Calculated properties

Au1 Ni1 Sc2 V2 (space group #123) by PBE (remark: doubtful: it includes the strain energy of another functional's geometry) -> formation energy from the elements -0.1 eV atom⁻¹
Mo3 Sn1 Te8 (space group #187) by r2SCAN+rVV10 -> crystallographic density D_x 7.310 g/cm^3, average nearest-neighbor distance 2.814 Å, unit-cell edge length a 3.582 Å, unit cell dimension c 29.19 Å, average distance from the Te site to its 3 nearest neighbors 2.814 Å
Ga1 In1 S1 Te2, two-dimensional crystal by PBE (remark: doubtful: it includes the strain energy of another functional's geometry) -> formation energy from the elements -0.2 eV atom⁻¹
Nb1 S1 Se5 Sn2, two-dimensional crystal by rev-vdW-DF2 -> mean density of states in a window of roughly ±0.2 eV centred on E_F 0.225 states/eV per atom
ordered Ba₀.₅Sr₀.₅ZrO₃ (space group #123) by r²SCAN -> atomic volume 15 Å³/atom
ceria (CeO₂) (space group #225), +2% uniaxial strain along [110] by PBE+D3(BJ) -> atomic volume 14 Å³/atom; vs lab value: unstrained CeO2 (Fm-3m): volume 13.19 Å³/atom (295 K, diffraction)
hafnium silicate (space group #65), -0.75% uniaxial strain along [001] by PBE -> atomic volume 10 Å³/atom; vs lab value: unstrained HfSiO4 (I41/amd): volume 10.73 Å³/atom (diffraction)
sodium niobate (space group #161), -0.75% uniaxial strain along [0001] by optB86b-vdW (remark: doubtful) -> conduction-band effective mass 1.00 m_0